DFT results

Formula & Symmetry & experimental value & Method & Result \\
\hline
CdAlCl₄ (cadmium aluminum chloride) & R3̄ & - & r2SCAN+D4 & theoretical direct gap Eg^dir 3.67 eV \\
half-Heusler ScRhTe & - & - & HSE06 & theoretical direct gap Eg^dir 1.01 eV \\
BiSeBr & Pnma & BiSeBr (Pnma): smallest direct gap = 1.54 eV (film, room-temperature photoluminescence peak) & HSE06 & theoretical direct gap Eg^dir 2.37 eV \\
BaB2Se4 & Cccm & - & HSE06 & theoretical direct gap Eg^dir 2.67 eV \\
AgI₃ (silver iodide) & P6̄m2 & - & r²SCAN & theoretical direct gap Eg^dir 1.08 eV \\
AgPS₃ & C2/m & - & HSE06+D3 & theoretical direct gap Eg^dir 2.68 eV; crystallographic density Dx 3.88 g/cm^3; E_compound − E_competing phases -8 meV per atom \\
LuAlTeO₆ & P312 & - & HSE06 & theoretical direct gap Eg^dir 5.55 eV \\
LiCaSb (lithium calcium antimonide) & Pnma & - & HSE06 & theoretical direct gap Eg^dir 1.13 eV \\